First-principles data

Task: estimate the r²SCAN+rVV10 result for a 2D slab of MgSn$_2$O$_3$ (C2/m) (2L).
Answer: calculated band gap E$_g$ 1.6 eV

Task: estimate the r²SCAN+D3(BJ) result for Hf$_2$SSe$_2$Te (P3m1) (remark: doubtful).
Answer: density of states N(E) averaged over approximately E$_F$ ± 0.4 eV 0.123 states/eV per atom

Q: What does PBEsol+D3 give for the HgZnTe$_2$ (11$\bar{2}$0) surface (R3m) (11.1-Å-thick slab)?
A: The calculated band gap E$_g$ is 0.9 eV.

Q: What does DFT (PBE) give for a substitutional Zn impurity at the Li site in Li$_2$MnCoAs$_2$ (P$\bar{4}$m2) (1/8 substitution) (remark: doubtful)?
A: The unit-cell parameter a is 3.817 Å, the lattice constant c is 6.154 Å, the mean distance between the dopant and its 9 nearest neighbours is 2.739 Å and the volume change per atom is -0.673 %.

Task: estimate the DFT-LDA result for the (11-20) surface of InBNSb (R3m) (7.2 Å film) (remark: doubtful: it includes the strain energy of another functional's geometry).
Answer: specific surface energy 0.8 J/m^2

Task: estimate the DFT (PBEsol) result for a substitutional O impurity at the F site in PbAlS$_2$F (P4/mmm) (with 25% oxygen).
Answer: unit-cell parameter a 4.818 Å, lattice constant c 3.690 Å, mean distance between the dopant and its 2 nearest neighbours 1.782 Å and volume change per atom -0.419 %

Q: What does DFT (PBEsol) give for the neutral In vacancy (4-fold site) in InTe (I4/mcm) (supercell of 32 atoms)?
A: The calculated energy gap between occupied and unoccupied states is 0.000 eV.

Q: What does PBEsol+SOC give for a 2D slab of Zr$_3$ClF$_5$?
A: The E$_{vac}$ − E$_{CBM}$ is 2.8 eV.

Q: What does rSCAN give for Sn$_2$Ge$_2$SeS$_2$Te (Pm) (remark: doubtful: it includes the strain energy of another functional's geometry)?
A: The E$_f$ is -0.2 eV/atom.

Q: What does LDA+SOC give for Ga$_4$Sb$_3$P (P$\bar{4}$3m)?
A: The calculated band gap E$_g$ is 0.0 eV.

Task: estimate the DFT-LDA result for a 2D slab of Zr$_2$Te$_2$P.
Answer: density of states N(E) averaged over approximately E$_F$ ± 0.4 eV 0.386 states/eV per atom

Task: estimate the DFT (PBE) result for Li$_2$GeTeO$_6$ (R3).
Answer: unit-cell parameter a 5.061 Å and lattice constant c 13.24 Å
Experiment gives it a = 5.008, c = 14.342 Å (diffraction).

Q: What does MACE-MPA-0 (machine-learned potential) give for a neutral Al vacancy (site 2 of 2) in ScGaAl2N4 (Pm) (32-atom cell, from the pure elements)?
A: The defect formation enthalpy ΔH$_f$ is 6.8 eV.

Task: estimate the PET-OMAD-S (machine-learned potential) result for the RuNiSi$_4$ (101) surface (P4/mmm) (9.5-Å-thick slab).
Answer: specific surface energy 1.3 J/m^2

Q: What does DFT-LDA give for a thin (111)-oriented layer of Rh (around 11 angstroms thick, outermost rhodium swapped out for iridium)?
A: The density of states N(E) averaged over approximately E$_F$ ± 0.2 eV is 1.316 states/eV per atom.

Task: estimate the DFT (PBEsol) result for a substitutional As impurity at the S site (next to 6 Ge) in a sheet of Sc$_2$Ge$_2$S$_5$ (with 20% arsenic).
Answer: E$_{vac}$ − E$_F$ 6.4 eV